First-principles data

DFT (r2SCAN) gives Al3 Ni2 Pd1 (#123) an a of 2.911 Å, a unit-cell edge length c of 8.903 Å, a density ρ of 6.708 g/cm3, an average nearest-neighbor distance ⟨d_NN⟩ of 2.513 Å and a minimum interatomic distance of 2.486 Å.
DFT (r2SCAN) predicts that oxygen substituting for chlorine (O_Cl) in Cl6 Rb1 Ru1 (#166) (substitution level 1/24) has an a of 9.431 Å, a unit-cell edge length c of 8.507 Å, a mean distance between the dopant and the closest atom of 1.655 Å and a relative variation of the volume per atom of -0.998 %.
hybrid DFT (HSE06) predicts that Sb substituting for Se (next to 1 Cu and 1 Nb) in KCu2NbSe4 (Pm) (1 in 16) has an a of 5.742 Å, a lattice constant b of 7.882 Å, a unit-cell edge length c of 10.12 Å, a ⟨d_NN⟩ (dopant site, 2-fold coordination) of 2.623 Å and a relative variation of the volume per atom of 1.413 %.
DFT (r2SCAN) gives Te substituting for Se in Sc2Se (P-3m1) (1 in 9) an a of 3.664 Å, a unit-cell edge length c of 5.995 Å, a ⟨d_NN⟩ (dopant site, 6-fold coordination) of 2.831 Å and a relative variation of the volume per atom of 1.963 %.
DFT (r2SCAN) predicts that Cd substituting for In in MgIn2Bi (P4/mmm) (1 in 16) has an a of 4.408 Å, a unit-cell edge length c of 5.489 Å, a ⟨d_NN⟩ (dopant site, 12-fold coordination) of 3.334 Å and a relative variation of the volume per atom of -0.414 %.
DFT (r2SCAN) predicts that oxygen substituting for nitrogen (O_N) (site 6 of 7) in Cr3 Hf1 N7 Ti3 (#107) (7.14% O doping) (remark: not the ground state) has an a of 3.030 Å, a unit-cell edge length c of 29.64 Å, a ⟨d_NN⟩ (dopant site, 6-fold coordination) of 2.169 Å and a relative variation of the volume per atom of 0.470 %.
r²SCAN+D3(BJ) predicts that H substituting for O in AgNCO (P21/m) (1 in 8) has an a of 3.530 Å, a lattice constant b of 5.752 Å, a unit-cell edge length c of 5.811 Å, a mean distance between the dopant and the closest atom of 1.028 Å and a relative variation of the volume per atom of -3.042 %.
DFT (r2SCAN) predicts that Mg2 Pd3 Sb1 (#164) has an a of 4.534 Å, a unit-cell edge length c of 11.18 Å, a density ρ of 8.170 g/cm3, an average nearest-neighbor distance ⟨d_NN⟩ of 2.744 Å and a minimum interatomic distance of 2.705 Å.
DFT (r2SCAN) gives Hf2ZrNbN4 (R-3m) an a of 3.186 Å, a unit-cell edge length c of 31.44 Å, a density ρ of 10.76 g/cm3, an average nearest-neighbor distance ⟨d_NN⟩ of 2.240 Å and a minimum interatomic distance of 2.219 Å.
DFT (r2SCAN) gives Ga1 In2 P2 Sb1 (#12) an a of 6.759 Å, a lattice constant b of 12.31 Å, a unit-cell edge length c of 3.799 Å, a density ρ of 6.158 g/cm3, an average nearest-neighbor distance ⟨d_NN⟩ of 2.692 Å and an avg. distance from Sb to its 6 NNs of 2.965 Å.
DFT (r2SCAN) gives Ca1 Cu1 Y2 (#123) an a of 3.533 Å and a unit-cell edge length c of 9.353 Å.
DFT (r2SCAN) predicts that aluminum substituting for iron (Al_Fe) in Cu1 Fe1 Ta4 (#124) (substitution level 1/4) has an a of 6.235 Å, a unit-cell edge length c of 4.917 Å, a ⟨d_NN⟩ (dopant site, 10-fold coordination) of 2.622 Å and a relative variation of the volume per atom of 0.719 %.
DFT (r2SCAN) gives palladium substituting for nickel (Pd_Ni) in Al3 Cu2 Ir2 Ni1 (#35) (substitution level 1/4) an a of 5.243 Å, a lattice constant b of 7.572 Å, a unit-cell edge length c of 5.272 Å, a ⟨d_NN⟩ (dopant site, 12-fold coordination) of 2.686 Å and a relative variation of the volume per atom of 1.124 %.
DFT (r2SCAN) gives Cd4ZnS4Te (Imm2) an a of 4.184 Å, a lattice constant b of 4.185 Å and a unit-cell edge length c of 29.52 Å.
DFT (r2SCAN) predicts that Hg substituting for Tl in LaPdTl (P31m) (1 in 9) has an a of 7.961 Å, a unit-cell edge length c of 4.028 Å, a ⟨d_NN⟩ (dopant site, 12-fold coordination) of 3.287 Å and a relative variation of the volume per atom of -0.360 %.
DFT (r2SCAN) predicts that bismuth substituting for silver (Bi_Ag) in chalcopyrite AgInTe₂ (substitution level 1/8) has an a of 6.607 Å, a unit-cell edge length c of 12.98 Å, a ⟨d_NN⟩ (dopant site, 4-fold coordination) of 3.070 Å and a relative variation of the volume per atom of 3.870 %.
DFT (r2SCAN) predicts that Ga substituting for Pt (next to 4 Al and 8 Pt) in ScPt6Al (P4/mmm) (1 in 24) has an a of 3.967 Å, a unit-cell edge length c of 7.741 Å, a ⟨d_NN⟩ (dopant site, 12-fold coordination) of 2.750 Å and a relative variation of the volume per atom of -0.059 %.
DFT (r2SCAN) predicts that arsenic substituting for oxygen (As_O) (4-fold site) in InGaO₃ II (substitution level 1/18) has an a of 3.349 Å, a unit-cell edge length c of 12.56 Å, a ⟨d_NN⟩ (dopant site, 4-fold coordination) of 2.471 Å and a relative variation of the volume per atom of 6.076 %.
DFT (r2SCAN) predicts that Ni4Al (Imma) has an a of 3.787 Å, a lattice constant b of 4.885 Å, a unit-cell edge length c of 11.90 Å, a density ρ of 7.895 g/cm3, an average nearest-neighbor distance ⟨d_NN⟩ of 2.356 Å and a minimum interatomic distance of 2.273 Å.
DFT (PBEsol) predicts that a thin film exposing the (101̄0) face of La3 Ni2 Rh1 Sn3 (with a thickness of about 13 Å, orientation given in the ordered crystal's own axes) has an a of 4.156 Å, a lattice constant b of 7.372 Å, an average nearest-neighbor distance ⟨d_NN⟩ of 2.771 Å and a thickness excluding van der Waals radii of 11.32 Å.
DFT (r2SCAN) gives Sn substituting for Zn (site 2 of 2) in 4H-ZnS (P63mc) (1 in 16) an a of 3.828 Å, a unit-cell edge length c of 12.76 Å, a ⟨d_NN⟩ (dopant site, 4-fold coordination) of 2.690 Å and a relative variation of the volume per atom of 3.389 %.
r²SCAN+rVV10 gives Rh substituting for Pt (site 2 of 2) in HfSnPt2Se8 (P2/m) (1 in 4) an a of 6.372 Å, a lattice constant b of 3.779 Å, a unit-cell edge length c of 11.55 Å, a ⟨d_NN⟩ (dopant site, 6-fold coordination) of 2.537 Å and a relative variation of the volume per atom of -2.299 %.
DFT (r2SCAN) gives Bi1 Sc2 Se1 (#160) an a of 3.967 Å, a unit-cell edge length c of 20.96 Å, a density ρ of 6.588 g/cm3, an average nearest-neighbor distance ⟨d_NN⟩ of 2.819 Å and a minimum interatomic distance of 2.739 Å.
r²SCAN+rVV10 predicts that Te substituting for Se (site 1 of 4) in Sn3GeSe4 (Pm) (1 in 16) has an a of 4.593 Å, a lattice constant b of 4.055 Å, a unit-cell edge length c of 11.43 Å, a ⟨d_NN⟩ (dopant site, 3-fold coordination) of 2.847 Å and a relative variation of the volume per atom of 1.186 %.
DFT (r2SCAN) gives zinc substituting for silver (Zn_Ag) (site 1 of 2) in Ag6 Ca1 In6 (#12) (substitution level 1/12) an a of 11.33 Å, a lattice constant b of 9.685 Å, a unit-cell edge length c of 5.753 Å, a ⟨d_NN⟩ (dopant site, 10-fold coordination) of 2.910 Å and a relative variation of the volume per atom of -0.487 %.
DFT (r2SCAN) predicts that C substituting for N (site 4 of 4) in Sc6GaN7 (C2/m) (1 in 21) has an a of 10.45 Å, a lattice constant b of 3.165 Å, a unit-cell edge length c of 9.517 Å, a ⟨d_NN⟩ (dopant site, 6-fold coordination) of 2.265 Å and a relative variation of the volume per atom of 0.594 %.
When MnAl6 (Cmcm) is measured, a = 7.552, b = 6.498, c = 8.87 Å (on the paper's own axes). DFT (r2SCAN) gives MnAl6 (Cmcm) an a of 7.478 Å, a lattice constant b of 6.399 Å and a unit-cell edge length c of 8.743 Å.
r²SCAN+D3(BJ) gives N substituting for Se (next to 2 Ti and 1 Zr) in ZrTiSe4 (P2/m) (1 in 16) an a of 6.028 Å, a lattice constant b of 3.641 Å, a unit-cell edge length c of 6.305 Å, a ⟨d_NN⟩ (dopant site, 3-fold coordination) of 1.966 Å and a relative variation of the volume per atom of -2.577 %.
DFT (r2SCAN) predicts that antimony substituting for germanium (Sb_Ge) in Ge1 Pt2 (#139) (substitution level 1/8) has an a of 3.969 Å, a unit-cell edge length c of 6.468 Å, a ⟨d_NN⟩ (dopant site, 8-fold coordination) of 2.651 Å and a relative variation of the volume per atom of 2.239 %.
In experiments on As2 Se3 (C2/m), a = 13.37, b = 3.73, c = 9.31 Å (powder, diffraction, on the paper's own axes). r²SCAN+rVV10 gives As2 Se3 (#12) an a of 13.69 Å, a lattice constant b of 3.732 Å and a unit-cell edge length c of 9.505 Å.
DFT (r2SCAN) predicts that Co1 Ge1 Y1 (#129) has an a of 4.008 Å and a unit-cell edge length c of 6.718 Å.
In experiments on Nb2SC (P63/mmc), a = 3.299 Å (293 K, powder XRD). DFT (r2SCAN) predicts that Nb₂SC MAX phase (#194) has an a of 3.324 Å and a unit-cell edge length c of 11.54 Å.